ordered AlP0.5As0.5(11-20) slab (P3m1), 9.9 Å thick by PBE -> ionization energy 5.57 eV
Sc2AlN3 (C2/m) by PBEsol -> lowest optical phonon at the zone centre (negative if imaginary) 166.2 cm⁻¹
TlBiSe2(11-20) slab (R-3m), 10.8 Å thick by PBE -> ionization energy 4.37 eV
ScInAlN3(11-20) slab (P3m1), 7.8 Å thick by PBE -> ionization energy 3.84 eV
Ti6C5N (C2/m), point defect O(C) (site 1 of 3), substituted fraction x = 1/15 by SevenNet-0 (machine-learned potential) -> substitution energy -4.02 eV
Pt7Cu (Fm-3m), neutral point defect V(Pt) (next to 2 Cu and 10 Pt), supercell size: 32 atoms, chemical potential limit: Pt-rich by PBE -> formation energy 1.21 eV
LaOI (P4/nmm), neutral O vacancy, 24-atom cell, from the pure elements by MACE-MPA-0 (machine-learned potential) -> formation energy 6.81 eV
orthorhombic CsAgCl2(001) slab, 11.6 Å thick by PBE -> ionization energy 5.48 eV
NbMo2 (P-3m1) by PBEsol -> lattice constant a 3.036 Å, lattice constant c 6.171 Å
SnSi3 (Pmn21), neutral Sn vacancy, 32-atom cell by r2SCAN -> theoretical gap between filled and empty levels 0.000 eV
HfMoCN (P3m1), point defect Ti(Hf), substituted fraction x = 1/9 by PBEsol -> density of states within about 0.4 eV of the Fermi level 0.379 states/eV per atom
Li5PCl2 (P2/m), neutral point defect V(Li) (site 1 of 5), 32-atom cell, chemical potentials of the pure elements by MACE-MPA-0 (machine-learned potential) -> formation energy 1.59 eV
CrN(11-20) slab (P-6m2), 5.3 Å thick by PBEsol (remark: doubtful) -> work function 4.63 eV
Ag3PS4(100) slab (Pmn2_1), 15.1 Å thick by PBE+D3(BJ) (remark: doubtful: it includes the strain energy of another functional's geometry) -> surface energy 0.48 J/m²
TiMo(100) slab (Cmmm), 11.1 Å thick by PBE -> mean distance to the nearest neighbour 2.624 Å, distance between the film's outermost nuclei 9.408 Å, shortest distance between two atoms 2.571 Å
Mg3Zn5O8 (Cm), neutral Mg-on-Zn antisite (site 1 of 4), 32-atom cell, from the pure elements by MACE-MPA-0+D3(BJ) (machine-learned potential) -> formation energy -2.55 eV
Ni2GeSi (P21), (001) surface, 9.2 Å film by LDA -> density of states within about 0.2 eV of the Fermi level 0.316 states/eV per atom
Fe(001) slab (Fm-3m), 3.4 Å thick by MACE-MPA-0 (machine-learned potential) -> surface energy 2.15 J/m²; vs lab value: Fe (phase not stated): mean surface energy 1.95 J/m² (crystal-vapour)
TiRu2Al(110) slab (P4/mmm), 6.4 Å thick by PBE (remark: doubtful: it includes the strain energy of another functional's geometry) -> surface energy 2.41 J/m²
In3AlGaN5 (Cm) by LDA -> theoretical band gap 0.46 eV
Ni2B (I4/mcm), neutral point defect V(B), supercell size: 24 atoms, chemical potential limit: Ni-rich by PBE -> formation energy 0.35 eV
monoclinic AlNbO4(100) slab, 11.7 Å thick by PBE -> electron affinity 4.31 eV
MgCd2Zn3O6 (P3m1), neutral Mg-on-Zn antisite (site 2 of 3), 36-atom cell, from the pure elements by PBE+D4 (remark: doubtful: it includes the strain energy of another functional's geometry) -> formation energy -2.59 eV
Al5GaN6(10-10) slab (P31m), 4.7 Å thick by HSE06 -> theoretical band gap 3.13 eV
Pb2HfTiO6 (Pmm2) by PBE -> formation energy -2.43 eV per atom
Ga2AlN3 (P3m1), point defect C(N) (site 1 of 6), doped with 16.7% carbon by HSE06 (remark: doubtful) -> theoretical widest gap near the Fermi level 1.119 eV, net spin moment of the cell 0.120 μB, largest spin moment on one atom 0.062 μB; vs lab value: Ga2AlN3 (alloy, P63mc): band gap 4.09 eV (film, photoluminescence peak)
In6As3SbP2 (P31m) by PBEsol -> highest zone-centre vibration of the computed cell 314.3 cm⁻¹, energy of mixing from In2AsSb and In2AsP in the P3m1 structure -4.663 meV/atom
ordered Hf0.5Ti0.5Si(010) slab (P2_1/m), 7.4 Å thick by PBEsol -> work function 3.83 eV
TiP-type HfP, point defect Se(P) (site 2 of 2), substituted fraction x = 1/16 by r2SCAN -> density of states within about 0.4 eV of the Fermi level 0.301 states/eV per atom
FeCo4(100) slab (C2/m), 10.7 Å thick by PBEsol -> work function 4.73 eV
delafossite CuInO2 (R-3m), (10-10) surface, 3.8 Å film by PBEsol -> mean distance to the nearest neighbour 1.911 Å, distance between the film's outermost nuclei 3.547 Å, shortest distance between two atoms 1.800 Å
CoPd(11-20) slab (P-6m2), 5.3 Å thick by PBEsol -> magnetic moment 1.13 μB per atom